Ta (space group Im-3m); BLYP; volume: 19 Å³ per atom [measured: volume 18.01 Å³/atom (diffraction)]
monoclinic Ba3SrSi4N8 (space group Cm); PET-MAD-S 1.6 (machine-learned potential); volume: 15 Å³ per atom
trigonal ZrSi7C8 (space group P3m1); PBE; volume: 11 Å³ per atom
zinc-blende cadmium sulfide; r2SCAN; volume: 26 Å³ per atom [measured: volume 24.81 Å³/atom (diffraction)]
tetragonal PdAu3 (space group I4/mmm); PBEsol; volume: 16 Å³ per atom
low quartz (silica); Tersoff (force field); volume: 14 Å³ per atom [measured: volume 12.56 Å³/atom (diffraction)]
hexagonal Ta2NbN3 (space group P-62m); PET-MAD-S 1.6 (machine-learned potential); volume: 11 Å³ per atom
rhombohedral MgCd3Zn4O8 (space group R-3m); SevenNet-l3i5 (machine-learned potential); volume: 11 Å³ per atom
orthorhombic Zr2TiN3 (space group Immm); MACE-MPA-0 (machine-learned potential); volume: 11 Å³ per atom
orthorhombic Cd2ZnS2Se (space group Imm2); PET-OMat-S (machine-learned potential); volume: 25 Å³ per atom
monoclinic Sc3AlInN5 (space group Cm); PET-MAD-S 1.6 (machine-learned potential); volume: 11 Å³ per atom
cubic Cu4ZrPd3 (space group Im-3m); PBEsol; volume: 14 Å³ per atom